First-principles data

At the r2SCAN level, Ni₃Ag₂Bi [P6̄m2] shows an E_form of 0.28 eV/atom.

At the PET-MAD-S 1.6 (machine-learned potential) level, Y₂GaTe [R3̄m] shows an E_form of -1.13 eV/atom.

According to AM05, RbLi₂Sb [R3̄m] has an E_form of -0.52 eV/atom.

According to vdW-DF-cx, Rh₇In [Fm3̄m] has an E_form of -0.05 eV/atom.

According to PBEsol, Rb₂MgI₄ [I4/mmm] has an E_form of -1.46 eV/atom.

According to r2SCAN, HfSiO₄ [F4̄3m] has an E_form of -3.31 eV/atom. In experiments on HfSiO4 (I41/amd), the formation enthalpy is -2050 kJ/mol (powder, 298 K, drop solution calorimetry).

At the optPBE-vdW level, Mg₄NbPN₆ [Cm] shows an E_form of -1.10 eV/atom.

At the r2SCAN level, Ga₅Al₂PAs₆ [R3m] shows an E_form of -0.51 eV/atom.

According to r2SCAN, ordered In₀.₅Ga₀.₂₅Al₀.₂₅As₀.₂₅Sb₀.₇₅ [Cm] has an E_form of -0.28 eV/atom.

According to r2SCAN, MgCN₂ [R3̄m] has an E_form of -0.78 eV/atom. In the lab, it shows a formation enthalpy of -252.3 kJ/mol.

At the rev-vdW-DF2 level, Pb₄SnS₄Se [R3̄m] shows an E_form of -0.66 eV/atom.

At the LDA level, GaPOSe3 [P1] shows an E_form of -0.71 eV/atom.

At the r2SCAN+rVV10 level, ordered Mg₀.₅Cd₀.₅SiSbP [C2] shows an E_form of -0.15 eV/atom.

According to HSE06, PtB [P-3m1] (remark: doubtful: it includes the strain energy of another functional's geometry) has an E_form of -0.28 eV/atom.

According to BEEF-vdW, Li₂Bi₂O₂SSe [P4mm] has an E_form of -1.15 eV/atom.

At the optB88-vdW level, GaSb [Pa-3] (remark: doubtful: it includes the strain energy of another functional's geometry) shows an E_form of -0.05 eV/atom. In the lab, GaSb (F-43m) shows a formation enthalpy of -41.8 kJ/mol (298 K).

At the HSE06 level, Cd₃Sb₂ [P3̄m1] (remark: doubtful: it includes the strain energy of another functional's geometry) shows an E_form of -0.04 eV/atom. Experiment gives Cd3Sb2 (phase not stated) a formation enthalpy of -4 kcal/mol (298 K).

At the SOGGA11 level, KAlSiO₄ [I4̄] shows an E_form of -2.54 eV/atom. Measurements on KAlSiO4 (kaliophilite) find a formation enthalpy of -2121.3 kJ/mol (298 K).

At the PBEsol level, CaHgI₂ [R3̄m] shows an E_form of -1.28 eV/atom.

At the r2SCAN level, LaSH [P63/mmc] shows an E_form of -1.87 eV/atom.

According to LDA, W₂IrPt [P4/mmm] has an E_form of -0.28 eV/atom.

According to vdW-DF-C09, Ti6InSb2 [P-62m] (remark: doubtful: it includes the strain energy of another functional's geometry) has an E_form of -0.28 eV/atom.

At the PBEsol level, LiCuHfBr₆ [R3] shows an E_form of -1.32 eV/atom.

According to PBEsol, Hf₂AuAg₃ [P4mm] has an E_form of -0.21 eV/atom.

At the PBEsol level, La3YLu2Se3S3 [Cm] shows an E_form of -2.02 eV/atom.

At the r2SCAN+D4 level, K₂TlAsI₆ [R3] shows an E_form of -1.08 eV/atom.

According to LDA, ordered In₀.₂Ga₀.₈N [Imm2] (remark: doubtful: it includes the strain energy of another functional's geometry) has an E_form of -0.67 eV/atom.

At the PBEsol level, ScCu₄Zn [F4̄3m] shows an E_form of -0.23 eV/atom.

According to PET-OMat-S (machine-learned potential), Ca2La4Pd5Pt [I4/mmm] has an E_form of -0.80 eV/atom.

According to SevenNet-0 (machine-learned potential), Ba₃NbSn₂O₉ [P3̄m1] has an E_form of -2.43 eV/atom.

According to PBEsol, Zn₃SeC₃ [P6̄m2] has an E_form of 0.75 eV/atom.

According to PBEsol, Na4Li2PSb [Amm2] has an E_form of -0.41 eV/atom.